Hf2S3Se, sheet
functional: HSE06
computed largest gap near E_F: 1.713 eV
computed energy gap between occupied and unoccupied states: 1.713 eV

beta-lead dioxide (P4_2/mnm, tetragonal), C on the O site (C_O), 1 out of 16
functional: WC
substitutional energy: 6.6 eV

In3Ga3AlP7 (R3m), Zn substituting for In (site 3 of 3), 1 in 9
functional: MACE-MPA-0 (machine-learned potential)
substitutional energy: -0.2 eV

Ca2Ru3O8 (P1, triclinic), Ir on the Ru site (Ir_Ru) (site 2 of 3), 1 out of 6
functional: PBEsol
remark: doubtful
substitutional energy: 0.8 eV

Ag3CuCo2Sn2 (R-3m, rhombohedral), Zn on the Cu site (Zn_Cu), 1 out of 4
functional: BEEF-vdW
DOS near E_F (about ±0.4 eV): 0.619 states/eV per atom

Rb2H2Te(010) slab (C2/c, monoclinic), 11.8 Å thick film
functional: SCAN+rVV10
electron affinity: 0.9 eV

D023 ZrAl3 (I4/mmm)
functional: PBEsol
V/N: 17 Å³ per atom
experiment: volume = 17.28 Å³/atom (diffraction)

Ta4IrC2 (Cmcm, orthorhombic), neutral Ta-on-Ir antisite (Ta_Ir), cell size N_atoms = 42
functional: BEEF-vdW
DOS near E_F (about ±0.4 eV): 0.463 states/eV per atom

MgPb5SSe5 (P2/m, monoclinic), P on the Se site (P_Se) (next to 6 Pb), 1 out of 10
functional: HSE06
computed largest gap near E_F: 0.470 eV
computed energy gap between occupied and unoccupied states: 0.000 eV

AuPSe4 (P-1, triclinic), Bi on the Se site (Bi_Se) (site 3 of 4), 1 out of 24
functional: SG4
remark: doubtful: it includes the strain energy of another functional's geometry
substitutional energy: 0.8 eV

Pd2Pt2Ni4Si3Ge (Pm, monoclinic)
functional: MACE-MPA-0 (machine-learned potential)
enthalpy of formation: -0.6 eV/atom

hexagonal perovskite barium nickelate, Mo on the Ni site (Mo_Ni), dopant: Mo, 12.5%
functional: PBEsol
net spin magnetization integrated over the cell: 2 μ_B
max. atomic spin moment m_s: 0.618 μ_B

TaPt3Ni(001) slab (C2/c, monoclinic), 6.7 Å thick film
functional: HSE12s
computed bandgap energy: 0.0 eV

Al5P3As2 (C2, monoclinic)
functional: LDA
m_h* (harmonic average over directions): 0.298 m_e

LaPd2Ga (R-3m, rhombohedral)
functional: HSE06
DOS near E_F (about ±0.4 eV): 0.435 states/eV per atom

wolframite-type GaTaO4 (P2/c)
functional: LDA
computed smallest direct gap: 3.621 eV

V5Pd7(100) slab (C2/m, monoclinic), 8.1 Å thick film
functional: PET-OMat-S (machine-learned potential)
surface energy γ: 2.0 J/m^2

Rh8Pd(110) slab (I4/mmm, tetragonal), 11.4 Å thick film
functional: HSE06
computed bandgap energy: 0.0 eV

V2MnBr6 (C2/m, monoclinic), 2D sheet, 2-layer stack
functional: HSE06
remark: not the ground state
max. atomic spin moment m_s: 4.665 μ_B

CaCu2O3 (Pmmn, orthorhombic), La on the Ca site (La_Ca), 1 out of 8
functional: PET-OMAD-S (machine-learned potential)
substitutional energy: 0.2 eV

Ag3BrI2 (Imm2), (010) surface, 20.2 Å film
functional: HSEsol
electron affinity: 4.1 eV

LaRuGe3 (I4mm, tetragonal)
functional: PBEsol
V/N: 19 Å³ per atom

SiN2 (Pa-3), Pt substituting for Si, 1 in 8
functional: evGW@r2SCAN
computed largest gap near E_F: 5.425 eV
computed energy gap between occupied and unoccupied states: 5.425 eV

NaAlSe2(010) slab (C2/c, monoclinic), 4.4 Å thick film
functional: HSE06
mean distance to the closest neighbouring atom: 2.551 angstrom
geometric slab thickness excluding atomic radii: 2.412 angstrom
minimum nearest-neighbour distance: 2.400 angstrom